{"compound": "beta-MoB", "space_group": "Cmcm", "experimental value": "density = 8.4 g/cm³ (β), a = 3.142, b = 8.496, c = 3.072 Å (on the paper's own axes)", "method": "PBEsol", "density [g/cm³]": 8.721, "mean distance to the nearest neighbour [Å]": 2.073, "lattice constant a [Å]": 3.132, "lattice constant b [Å]": 8.459, "lattice constant c [Å]": 3.069, "mean distance from the Mo site to its 7 nearest neighbours [Å]": 2.342}
{"compound": "GaBPSb", "space_group": "P3m1", "method": "MACE-MPA-0 (machine-learned potential)", "elastic constant C44 [GPa]": 33.12, "Poisson's ratio (Hill average)": 0.267, "Vickers hardness (empirical estimate) [GPa]": 6.308, "longitudinal speed of sound in a polycrystal [km/s]": 5.201, "transverse speed of sound in a polycrystal [km/s]": 2.932, "elastic Debye temperature [K]": 358.2}
{"compound": "Mg2ZnO3", "space_group": "I4/mmm", "system": "+2.25% (001) biaxial strain", "method": "PBE", "calculated smallest direct gap [eV]": 3.237}
{"compound": "T2-MgAl2C2", "space_group": "P-3m1", "system": "-1.6% (11-20) biaxial strain", "experimental value": "unstrained MgAl2C2 (P-3m1): volume = 11.49 Å³/atom (298 K, diffraction)", "method": "PET-OMat-S (machine-learned potential)", "volume [Å³/atom]": 11.2}
{"compound": "rock-salt cesium fluoride", "space_group": "Fm-3m", "system": "-1% (001) biaxial strain", "method": "GLLB-SC", "remark": "doubtful", "hole mass (harmonic mean over directions) [m_e]": 2.209}
{"compound": "PtAl2 (platinum dialuminide)", "space_group": "Fm-3m", "system": "cell parameters taken from PtSn2", "method": "PBEsol", "mean distance to the nearest neighbour [Å]": 2.794, "mean distance from the Al site to its 4 nearest neighbours [Å]": 2.794}
{"compound": "zinc-blende boron phosphide", "space_group": "F-43m", "system": "+2.4% [001] uniaxial strain, lateral dimensions fixed", "method": "GFN1-xTB (tight binding)", "hole mass (harmonic mean over directions) [m_e]": 0.232, "energy relative to the unstrained cell [meV/atom]": 6.412, "uniaxial stress, positive in tension [GPa]": 7.061}
{"compound": "TiMoC", "space_group": "R3m", "method": "PBEsol", "resistivity times mean free path, ρλ (in the basal plane) [10⁻¹⁶ Ω m²]": 14.00, "resistivity times mean free path, ρλ (along c) [10⁻¹⁶ Ω m²]": 11.54}
{"compound": "CaMg2As2", "space_group": "P-3m1", "system": "+1.5% (0001) biaxial strain", "method": "PET-MAD-S 1.6 (machine-learned potential)", "mean lattice thermal conductivity at 300 K [W/(m K)]": 5.877, "lattice thermal conductivity across the c axis at 300 K [W/(m K)]": 6.410, "lattice thermal conductivity along the c axis at 300 K [W/(m K)]": 4.811, "mean lattice thermal conductivity at 300 K with a single isotope of each element [W/(m K)]": 5.957}
{"compound": "SrIr2", "space_group": "Fd-3m", "system": "+3% biaxial strain in the (001) plane", "method": "PBEsol", "density of states within about 0.2 eV of the Fermi level [states/eV per atom]": 1.089, "Drude plasma energy (mean over directions) [eV]": 3.311, "Drude plasma energy (in the basal plane) [eV]": 3.182, "Drude plasma energy (along c) [eV]": 3.556, "resistivity times mean free path, ρλ (mean over directions) [10⁻¹⁶ Ω m²]": 13.99, "resistivity times mean free path, ρλ (in the basal plane) [10⁻¹⁶ Ω m²]": 15.54}
{"compound": "WMo2Ru", "space_group": "Fm-3m", "method": "PBE", "formation energy [eV/atom]": 0.19}
{"compound": "wurtzite zinc oxide", "system": "under an applied pressure of 8 GPa", "experimental value": "ZnO (P63mc) at ambient pressure: hole mass = 0.59 m_e (overall value)", "method": "PBE+D3(BJ)", "hole mass (harmonic mean over directions) [m_e]": 0.470}
{"compound": "NbZr2CN2", "space_group": "I4mm", "method": "MACE-MPA-0 (machine-learned potential)", "lowest optical phonon at the zone centre (negative if imaginary) [cm⁻¹]": 110.5}
{"compound": "MgGeN2 (magnesium germanium nitride)", "space_group": "P3m1", "system": "under biaxial strain of +1.6% in the (0001) plane, other dimensions fixed", "method": "PET-MAD-S 1.6 (machine-learned potential)", "energy relative to the unstrained cell [meV/atom]": 6.485, "mean in-plane stress, positive in tension [GPa]": 5.235}
{"compound": "LaB6 (lanthanum hexaboride)", "space_group": "Pm-3m", "system": "+3% [001] uniaxial strain, lateral dimensions fixed", "method": "PBEsol+SOC", "density of states within about 0.2 eV of the Fermi level [states/eV per atom]": 0.135}
{"compound": "HfSiC2", "space_group": "R3m", "system": "under uniaxial strain of +1% in the [0001] direction", "method": "rSCAN", "remark": "doubtful", "mean electron effective mass [m_e]": 0.62}
{"compound": "YCu", "space_group": "Pm-3m", "experimental value": "C44 = 32.3 GPa (300 K, experiment quoted from Morris et al. 2004), Poisson's ratio = 0.3 (from measured elastic constants); YCu (Pnma): Debye temperature = 260 K (calorimetric, calorimetry 2-80 K)", "method": "PBEsol", "elastic constant C44 [GPa]": 40.27, "Poisson's ratio (Hill average)": 0.289, "longitudinal speed of sound in a polycrystal [km/s]": 4.505, "transverse speed of sound in a polycrystal [km/s]": 2.453, "elastic Debye temperature [K]": 299.7}
{"compound": "HfSnC2", "space_group": "P-4m2", "method": "vdW-DF-cx", "elastic constant C33 [GPa]": 192.2, "elastic constant C44 [GPa]": 50.46, "Poisson's ratio (Hill average)": 0.345, "longitudinal speed of sound in a polycrystal [km/s]": 4.915, "transverse speed of sound in a polycrystal [km/s]": 2.392, "elastic Debye temperature [K]": 315.9}
{"compound": "TiTaW2", "space_group": "P4/mmm", "method": "PET-OMAD-S (machine-learned potential)", "bulk modulus [GPa]": 206}
{"compound": "tetragonal diplatinum silicide", "system": "-0.5% (001) biaxial strain", "experimental value": "unstrained Pt2Si (I4/mmm): volume = 15.49 Å³/atom (diffraction)", "method": "PBEsol", "volume [Å³/atom]": 15.2}
{"compound": "sulvanite copper niobium selenide", "method": "PBEsol", "volume [Å³/atom]": 22.0}
{"compound": "TaNbAl2", "space_group": "Fm-3m", "method": "PBEsol", "remark": "without LO-TO splitting", "highest zone-center phonon frequency [cm-1]": 300}
{"compound": "Be (beryllium)", "space_group": "P6_3/mmc", "method": "PBE", "density of states within about 0.2 eV of the Fermi level [states/eV per atom]": 0.049}
{"compound": "AlRhCu6", "space_group": "P-6m2", "method": "PBEsol", "phonon-limited resistivity at 300 K [μΩ cm]": 8.5}